First-principles data

[HSE06] FeOCl [P2/c], lattice fixed to that of FeOBr: largest atomic spin magnetic moment = 4.131 μ_B
[mBEEF] Rb2PuO2Cl4 [C2/m]: largest atomic spin magnetic moment = 2.100 μ_B
[HSE06] CoF2 [Pa-3], spins parallel: largest atomic spin magnetic moment = 2.784 μ_B; vs measured: CoF2 (P42/mnm): ordered moment = 2.57 μB (for Co, at a low temperature)
[HSE06] SrCuO2 [Cmcm], -2% uniaxial strain along [010]: largest atomic spin magnetic moment = 0.712 μ_B, strain energy = 2.274 meV/atom, stress along the uniaxial loading direction (positive for tension) = -2.630 GPa
[WC] NiSnCl6 [R-3]: largest atomic spin magnetic moment = 1.436 μ_B
[r2SCAN] MnTiF6 [P-1]: largest atomic spin magnetic moment = 4.392 μ_B
[HSE06+D3(BJ)] VPtS2Se2 [Pm]: largest atomic spin magnetic moment = 1.608 μ_B
[WC] Co2CrGaO6 [R3], under biaxial strain of +0.8% in the (0001) plane: largest atomic spin magnetic moment = 2.462 μ_B
[PBEsol+SOC] ScMn2 [Fd-3m], on the lattice of HoMn2 (remark: doubtful): largest atomic spin magnetic moment = 0.280 μ_B
[LDA] CsCrTe2 [R3m], pressure: 2 GPa: largest atomic spin magnetic moment = 2.759 μ_B
[HSE06] Ba2MnMoO6 [I4/m], on the lattice of Sr2MnMoO6 (remark: doubtful): largest atomic spin magnetic moment = 2.487 μ_B; vs measured: Ba2MnMoO6 (Fm-3m): ordered moment = 3.87 μB (for Mn, in a non-collinear model, at 1.5 K, by neutron diffraction, on a powder)
[PBEsol] LaCmBr3Cl3 [P-6], -1.5% uniaxial strain along [11-20]: largest atomic spin magnetic moment = 6.729 μ_B, strain energy = 0.767 meV/atom, stress along the uniaxial loading direction (positive for tension) = -0.519 GPa
[PBEsol] Li2MnBr5 [Cm]: largest atomic spin magnetic moment = 3.619 μ_B
[HSE06] CrRh2Pb [I4/mmm]: largest atomic spin magnetic moment = 3.462 μ_B
[EV93] CmO2 [Fm-3m], under biaxial strain of -0.5% in the (111) plane: largest atomic spin magnetic moment = 6.291 μ_B
[r2SCAN] NaCuMnSe2 [Cm], (001) plane strained biaxially by +1.6%, remaining dimensions unchanged: largest atomic spin magnetic moment = 4.273 μ_B, strain energy = 3.677 meV/atom, direction-averaged in-plane stress σip (positive for tension) = 1.762 GPa
[HSE06] HMnOI [Pmc21], under biaxial strain of -1% in the (010) plane: largest atomic spin magnetic moment = 4.578 μ_B
[rev-vdW-DF2] ordered PtReSe2.5Te1.5 [P3m1] (remark: doubtful: the run may have ended in a false, metastable or unconverged electronic or spin state): largest atomic spin magnetic moment = 0.000 μ_B
[LDA] Mn3ZnSeTe3 [P3m1], lattice fixed to that of Cd3ZnSeTe3: largest atomic spin magnetic moment = 4.316 μ_B
[PBEsol] CoTiCl6 [R-3]: largest atomic spin magnetic moment = 2.368 μ_B
[r2SCAN] Heusler FeCo2Ge [Fm-3m], -1% biaxial strain in the (110) plane: largest atomic spin magnetic moment = 3.097 μ_B, strain energy = 3.079 meV/atom, direction-averaged in-plane stress σip (positive for tension) = -4.282 GPa
[PBEsol] CrAs2 [Pnn2], pressure: 2.5 GPa: largest atomic spin magnetic moment = 1.998 μ_B
[HSE06] Ca2Cu2CoO2S2 [I4/mmm], lattice fixed to that of Sr2Cu2CoO2S2: largest atomic spin magnetic moment = 2.442 μ_B
[HSE06] V5S8 [C2/m], under biaxial strain of +1% in the (100) plane: largest atomic spin magnetic moment = 1.970 μ_B; vs measured: unstrained V5S8 (C2/m): ordered moment = 1.5 μB (for V, neutron diffraction)